Measurements on HgS (F-43m) find a volume of 25.05 Å³/atom (diffraction). When β-HgS is calculated with LDA, the volume is 24.8 Å³ per atom.
As measured, AlSb (sphalerite, F-43m) has a band gap of 1.58 eV (300 K, indirect). When wurtzite AlSb (space group P6_3mc) is calculated with GW (G₀W₀@PBE), the computed band gap is 1.46 eV.
In the lab, SiC (P63mc) shows an electron mass of 0.4 m_e (4H, per valley with 3 valleys, used for Richardson constant on (0001)). When 4H-SiC is calculated with r²SCAN, the electron effective mass is 0.35 electron masses.
When BiSb (space group R3m) is calculated with vdW-DF-C09, the volume is 33.1 Å³ per atom.
We ran LDA on a sheet of GeSb2Se2Te2 (+2.25% uniaxial strain along a shortest lattice vector) (remark: doubtful: the k-points may have missed a band edge, or a crossing of bands) and found that its electron affinity is 5.31 eV.
When BaCaTi2O6 (space group Pmm2) is calculated with GGA-PBE, the static dielectric constant is 46.8.
We ran PET-OMat-S (machine-learned potential) on LiAuSb (space group P-43m) and found that its highest zone-centre vibration of the computed cell is 293.2 cm⁻¹ and its energy relative to the F-43m order is 89.42 meV/atom.
We ran r2SCAN+D3(BJ) on Tl2Ga2SSe3 (space group P3m1) and found that its computed smallest direct gap is 0.202 eV.
When In5Ga3 (space group Pmmm) is calculated with PET-MAD-S 1.6 (machine-learned potential), the formation energy is 0.09 eV per atom.
When Be2NiZnAl2 (space group Pm) is calculated with GGA-PBE, the density is 4.080 g/cm³, the mean distance to the nearest neighbour is 2.281 Å, the lattice constant a is 5.603 Å, the lattice constant b is 4.866 Å, the lattice constant c is 6.417 Å and the β of the conventional cell is 114.2 °.
We ran GGA-PBEsol on beta-pyrochlore CsOs2O6 (under biaxial strain of +3% in the (001) plane) and found that its volume is 14.9 Å³ per atom.
We ran GGA-PBE on TiSn2Se6 (space group P-3m1) (remark: doubtful: it includes the strain energy of another functional's geometry) and found that its formation energy is -0.54 eV per atom.
When NaKTaNbO6 (space group R3) is calculated with MACE-MPA-0 (machine-learned potential), the shear modulus (Hill average) is 35.02 GPa, the Young's modulus (Hill average) is 89.03 GPa, the elastic constant C11 is 183.1 GPa, the elastic constant C12 is 83.78 GPa, the elastic constant C13 is 17.26 GPa and the elastic constant C33 is 72.32 GPa.
When InPO3 (space group R3m) (uniaxial strain ε = -0.75% along [11-20]) is calculated with MS2, the computed smallest direct gap is 1.553 eV.
We ran GGA-PBEsol on In2GaAsSb2 (space group P3m1) (remark: doubtful) and found that its elastic constant C44 is 21.87 GPa, its Poisson's ratio (Hill average) is 0.303, its Vickers hardness (empirical estimate) is 3.357 GPa, its longitudinal speed of sound in a polycrystal is 3.744 km/s, its transverse speed of sound in a polycrystal is 1.991 km/s and its elastic Debye temperature is 212.0 K.
When CrMnB8 (space group P2/m) is calculated with LDA, the magnetic moment is 0.04 μB per atom.
When a freestanding sheet of Bi2InSbTe6 (under an in-plane biaxial strain of +2%) is calculated with PET-OMat-S (machine-learned potential), the energy relative to the unstrained cell is 5.057 meV/atom and the mean in-plane stress, positive in tension is 1.157 N/m.
When AlBN2 (space group P3m1) is calculated with HSEsol, the computed smallest direct gap is 2.852 eV.
We ran PBE0@PBE on Ga3PAs2 (space group Cc) (biaxially strained by +2.25% in the (010) plane, cell otherwise fixed) and found that its computed band gap is 1.85 eV.
As measured, WS2 (P63/mmc) has a Young's modulus of 302.4 GPa (monolayer). When WS2 (space group P63/mmc) (on the lattice of WSe2) is calculated with rev-vdW-DF2, the shear modulus (Hill average) is 25.06 GPa, the Young's modulus (Hill average) is 57.17 GPa, the elastic constant C11 is 168.5 GPa, the elastic constant C12 is 36.60 GPa and the elastic constant C13 is -3.80 GPa.
We ran GGA-PBE on BaPbTiSnO6 (space group P4/nmm) (remark: doubtful) and found that its electron effective mass is 0.47 electron masses.
When LiNbMoO6 (space group R3) is calculated with PET-OMat-S (machine-learned potential), the lowest optical phonon at the zone centre (negative if imaginary) is 123.5 cm⁻¹.
When Cs2HfVBr6 (space group P-3m1) is calculated with PET-OMat-S (machine-learned potential), the shear modulus (Hill average) is 7.93 GPa, the Young's modulus (Hill average) is 19.85 GPa, the elastic constant C11 is 21.14 GPa, the elastic constant C12 is 6.07 GPa, the elastic constant C13 is 9.77 GPa and the elastic constant C33 is 28.83 GPa.
When Ca3VO4 (space group Pm-3m) is calculated with RPBE+U, the volume is 13.7 Å³ per atom.
When HfNb4C2N3 (space group R3m) (at a pressure of 4 GPa) is calculated with SevenNet-0 (machine-learned potential), the volume is 11.2 Å³ per atom.
When HfZrO4 (space group P-4m2) (under biaxial strain of +3% in the (100) plane) is calculated with HSE06, the computed band gap is 5.88 eV.
When unstrained InSb (F-43m) is measured, the highest zone-centre phonon is 184.8 cm⁻¹. We ran PBE+D4 on zincblende InSb (space group F-43m) (biaxially strained by +2% in the (111) plane, cell otherwise fixed) (remark: without LO-TO splitting) and found that its highest zone-center phonon is 169 cm⁻¹.
When TiVS2Se2 (space group P2/m) is calculated with GGA-PBEsol, the density of states within about 0.2 eV of the Fermi level is 0.607 states/eV per atom and the largest spin moment on one atom is 0.000 μB.
When LiMg2O4 (space group Imma) is calculated with PET-OMat-S (machine-learned potential), the volume is 10.1 Å³ per atom.
When Sc2GaAlO6 (space group R3) is calculated with MACE-MPA-0 (machine-learned potential), the bulk modulus is 183 GPa.
We ran rVV10 on HfMo3Te8 (space group Pm) and found that its formation energy is -0.25 eV per atom.
We ran Stillinger-Weber (force field) on wurtzite CdSe (space group P63mc) (+0.5% uniaxial strain along [0001]) and found that its energy relative to the unstrained cell is 0.188 meV/atom and its uniaxial stress, positive in tension is 0.436 GPa.